Calculated properties

Within PET-MAD-S 1.6 (machine-learned potential), orthorhombic Na3Ag2F5 (Immm) (uniaxial [001] strain of -2%) is found to have an energy difference ΔE with respect to the unstrained lattice of 0.737 meV per atom and a stress along the uniaxial loading direction (positive for tension) of -0.887 GPa.

AuCu3-type ScIn3 (Pm-3m) was studied in r2SCAN+SOC, where its average DOS within approximately ±0.2 eV of the Fermi level equals 0.467 states/eV per atom, its isotropic shear modulus μ (Hill approximation) equals 25.04 GPa, its polycrystalline Young's modulus (Hill) equals 66.49 GPa, its elastic stiffness c11 equals 102.1 GPa, its elastic stiffness c12 equals 45.33 GPa and its elastic stiffness c44 equals 23.03 GPa.

Experimentally, ScRe2 (P63/mmc) has a volume of 17.23 Å³/atom (diffraction). MgZn2-type ScRe2 was studied in r²SCAN, where its average volume per atom equals 17.1 Å3/atom.

trigonal Al3As2Sb (P3m1) (+1% (10-10) biaxial strain) was studied in PET-OMat-S (machine-learned potential) (remark: without LO-TO splitting), where its highest-frequency Γ mode without LO–TO splitting equals 347 cm^-1.

rhombohedral KMn11O17 (R3m) was studied in PBE+U, where its net magnetization equals 1.52 Bohr magnetons per atom.

Within GGA-PBEsol, AgLiMn2O4 (Pmm2) is found to have a net magnetization of 0.97 Bohr magnetons per atom.

Within GGA-PBEsol, NaLiMn2O4 (P2) is found to have a formation energy per atom of -1.82 eV/atom.

rhombohedral Ga2NAs (R3m) was studied in GGA-PBEsol, where its average DOS within approximately ±0.2 eV of the Fermi level equals 0.181 states/eV per atom and its mean carrier speed at the Fermi energy equals 4.781 10⁵ m/s.

orthorhombic Sr2HfTiO6 (Pmm2) was studied in GGA-PBE, where its crystal density equals 6.177 g/cm3, its average nearest-neighbor distance equals 2.103 angstrom, its lattice constant a equals 4.055 angstrom, its cell length b equals 8.016 angstrom, its cell parameter along the c axis equals 4.115 angstrom and its mean Sr-site bond distance (CN = 8) equals 2.795 angstrom.

trigonal InGaSeTe (P3m1) was studied in GGA-PBEsol, where its average volume per atom equals 30.1 Å3/atom.

Within DFT-LDA, trigonal ordered ReS0.5Se1.5 (P3m1) (keeping the W2SSe3 lattice) is found to have an average DOS within approximately ±0.2 eV of the Fermi level of 0.818 states/eV per atom.

A 2D slab of WMoS2Se2 (biaxial in-plane strain ε = +1.6%) was studied in r²SCAN, where its E_vac − E_CBM equals 4.05 eV.

monoclinic K3Bi2 (C2/c) was studied in GGA-PBEsol, where its theoretical band-gap energy equals 0.00 eV.

KLuS2 (R-3m) was studied in PET-MAD-S 1.6+D3(BJ) (machine-learned potential), where its isotropic shear modulus μ (Hill approximation) equals 34.23 GPa, its polycrystalline Young's modulus (Hill) equals 84.00 GPa, its elastic stiffness c11 equals 106.6 GPa, its elastic stiffness c12 equals 25.67 GPa, its elastic stiffness c13 equals 28.52 GPa and its elastic stiffness c33 equals 84.62 GPa.

Experiment gives unstrained SiC (21R, R3m) a band gap of 2.86 eV (exciton energy gap, at 4.2 or 6 K). 21R-SiC (R3m) (ε_biax = +2% in the (0001) plane, all other strains zero) was studied in RPBE, where its theoretical band-gap energy equals 1.80 eV.

Sr2YFe4O8 (Cmmm) was studied in PBE+U, where its formation energy per atom equals -2.32 eV/atom.